First-principles data

W2RuPt in P4/mmm, cell parameters taken from W2RuNi by PET-OMat-S (machine-learned potential) -> Voigt–Reuss–Hill shear modulus 201.3 GPa, polycrystalline Young's modulus (Hill) 519.0 GPa, C11 553.4 GPa, C12 356.8 GPa, C13 299.2 GPa, C33 673.2 GPa
PbTiGe2O7 in C2 by SevenNet-0 (machine-learned potential) -> Voigt–Reuss–Hill shear modulus 46.11 GPa, polycrystalline Young's modulus (Hill) 120.5 GPa, isotropic Poisson ratio (VRH) 0.307, vL (polycrystal) 5.354 km/s, isotropic aggregate VS 2.825 km/s, θD from elastic constants 396.0 K
Ir (iridium) by MACE-MPA-0 (machine-learned potential) -> Voigt–Reuss–Hill shear modulus 227.7 GPa, polycrystalline Young's modulus (Hill) 584.0 GPa, C11 706.2 GPa, C12 317.5 GPa, C44 253.2 GPa, isotropic Poisson ratio (VRH) 0.282 [measured: shear modulus = 209 GPa (fcc), Young's modulus = 520 GPa (291 K), C11 = 580 GPa (fcc, 298 K), C12 = 242 GPa (single crystal, 300 K), C44 = 256 GPa (fcc, 298 K), Poisson's ratio = 0.26 (fcc, 293 K)]
Lu2SSe2 in Immm by PET-OMat-S (machine-learned potential) -> Voigt–Reuss–Hill shear modulus 28.92 GPa, polycrystalline Young's modulus (Hill) 71.82 GPa, isotropic Poisson ratio (VRH) 0.242, vL (polycrystal) 3.524 km/s, isotropic aggregate VS 2.057 km/s, θD from elastic constants 228.6 K
Au2Se in Cmcm by PBEsol -> Voigt–Reuss–Hill shear modulus 12.38 GPa, polycrystalline Young's modulus (Hill) 34.13 GPa, isotropic Poisson ratio (VRH) 0.379, vL (polycrystal) 2.316 km/s, isotropic aggregate VS 1.023 km/s, θD from elastic constants 122.5 K
FeCoNi4 in Pmmm by MEAM (force field) -> Voigt–Reuss–Hill shear modulus 84.88 GPa, polycrystalline Young's modulus (Hill) 221.3 GPa, isotropic Poisson ratio (VRH) 0.304, vL (polycrystal) 5.899 km/s, isotropic aggregate VS 3.132 km/s, θD from elastic constants 466.0 K
MnFe5Ni6 in Cmmm by SevenNet-0 (machine-learned potential) -> Voigt–Reuss–Hill shear modulus 49.20 GPa, polycrystalline Young's modulus (Hill) 130.0 GPa, isotropic Poisson ratio (VRH) 0.321, vL (polycrystal) 4.709 km/s, isotropic aggregate VS 2.417 km/s, θD from elastic constants 359.4 K
SrSnZr2O6 in R3 by MACE-MPA-0 (machine-learned potential) -> Voigt–Reuss–Hill shear modulus 25.42 GPa, polycrystalline Young's modulus (Hill) 67.26 GPa, C11 150.2 GPa, C12 88.28 GPa, C13 49.96 GPa, C33 46.57 GPa
Fe4GaAlN2 in P-6m2 by PET-OMat-S (machine-learned potential) -> Voigt–Reuss–Hill shear modulus 59.08 GPa, polycrystalline Young's modulus (Hill) 156.3 GPa, C11 203.6 GPa, C12 104.3 GPa, C13 115.8 GPa, C33 256.6 GPa
TiTaFeCo in F-43m by MACE-MPA-0 (machine-learned potential) -> Voigt–Reuss–Hill shear modulus 52.92 GPa, polycrystalline Young's modulus (Hill) 144.7 GPa, C11 240.1 GPa, C12 152.3 GPa, C44 59.96 GPa, isotropic Poisson ratio (VRH) 0.367
MgAl2Se4 in Ama2 by MACE-MPA-0 (machine-learned potential) -> Voigt–Reuss–Hill shear modulus 19.60 GPa, polycrystalline Young's modulus (Hill) 49.67 GPa, highest Γ-point phonon frequency of the simulation cell 386.6 cm⁻¹, energy relative to the I-4 ordering 39.55 meV/atom, isotropic Poisson ratio (VRH) 0.267, vL (polycrystal) 4.157 km/s
Pt7LiCu4 in Pmm2 by SevenNet-0 (machine-learned potential) -> Voigt–Reuss–Hill shear modulus 39.96 GPa, polycrystalline Young's modulus (Hill) 110.7 GPa, isotropic Poisson ratio (VRH) 0.386, vL (polycrystal) 3.700 km/s, isotropic aggregate VS 1.596 km/s, θD from elastic constants 220.9 K
YAg2Si2 in I4/mmm by PET-OMAD-S (machine-learned potential) -> Voigt–Reuss–Hill shear modulus 47.98 GPa, polycrystalline Young's modulus (Hill) 125.0 GPa, C11 158.9 GPa, C12 66.10 GPa, C13 81.83 GPa, C33 176.2 GPa
NiAg2CuSn2 in Immm by PET-OMat-S (machine-learned potential) -> Voigt–Reuss–Hill shear modulus 15.44 GPa, polycrystalline Young's modulus (Hill) 43.56 GPa, isotropic Poisson ratio (VRH) 0.410, vL (polycrystal) 3.419 km/s, isotropic aggregate VS 1.333 km/s, θD from elastic constants 170.6 K
Cd4SSe2Te in I-42m by PBEsol -> Voigt–Reuss–Hill shear modulus 15.78 GPa, polycrystalline Young's modulus (Hill) 43.00 GPa, C11 64.28 GPa, C12 45.88 GPa, C13 46.09 GPa
LiAgBi2Se4 in P2/m by PET-OMat-S (machine-learned potential) -> Voigt–Reuss–Hill shear modulus 18.01 GPa, polycrystalline Young's modulus (Hill) 47.87 GPa, isotropic Poisson ratio (VRH) 0.329, vL (polycrystal) 3.170 km/s, isotropic aggregate VS 1.600 km/s, θD from elastic constants 182.6 K